* Ge3Si7 in Imm2: r2SCAN crystal density 3.299 g/cm³, average distance from each atom to its closest neighbor 2.376 angstrom, a-axis lattice constant 3.893 angstrom, b 3.895 angstrom, lattice parameter c 27.52 angstrom, average nearest-neighbor distance at the 4-coordinate Ge site 2.406 angstrom
* CaAu2P4 in I4/mmm: r2SCAN crystal density 6.338 g/cm³, average distance from each atom to its closest neighbor 2.465 angstrom, a-axis lattice constant 6.276 angstrom, lattice parameter c 7.423 angstrom, average nearest-neighbor distance at the 4-coordinate Au site 2.428 angstrom
* Al2 As1 Ga1 In1 Sb3 in No. 8: HSE06 crystal density 4.875 g/cm³, average distance from each atom to its closest neighbor 2.584 angstrom, a-axis lattice constant 14.37 angstrom, b 4.347 angstrom, lattice parameter c 7.514 angstrom, interaxial angle β in the conventional cell 99.89 degrees
* CuYGe in P63mc: PBEsol crystal density 6.801 g/cm³, average distance from each atom to its closest neighbor 2.603 angstrom, a-axis lattice constant 4.201 angstrom, average nearest-neighbor distance at the 10-coordinate Ge site 2.873 angstrom; vs measured: a = 4.222, c = 7.331 Å (polycrystal, powder X-ray diffraction)
* Hg1 Li4 P2 in No. 166: r2SCAN crystal density 3.643 g/cm³, average distance from each atom to its closest neighbor 2.483 angstrom, a-axis lattice constant 4.346 angstrom, lattice parameter c 24.28 angstrom, avg. 1NN shell distance (Li site) 2.813 angstrom
* NaBaAs in P-6m2: PBEsol crystal density 4.314 g/cm³, average distance from each atom to its closest neighbor 3.050 angstrom, a-axis lattice constant 4.825 angstrom, lattice parameter c 4.492 angstrom, average nearest-neighbor distance at the 3-coordinate Na site 2.785 angstrom
* Ge1 Te2 in No. 164: r²SCAN+rVV10 crystal density 6.684 g/cm³, average distance from each atom to its closest neighbor 2.892 angstrom, a-axis lattice constant 4.122 angstrom, lattice parameter c 5.535 angstrom, average nearest-neighbor distance at the 6-coordinate Ge site 2.892 angstrom
* Au2 Cu1 Sn1 Sr1 in No. 119: r2SCAN crystal density 9.801 g/cm³, average distance from each atom to its closest neighbor 2.843 angstrom, a-axis lattice constant 4.310 angstrom, lattice parameter c 12.11 angstrom, average nearest-neighbor distance at the 4-coordinate Cu site 2.718 angstrom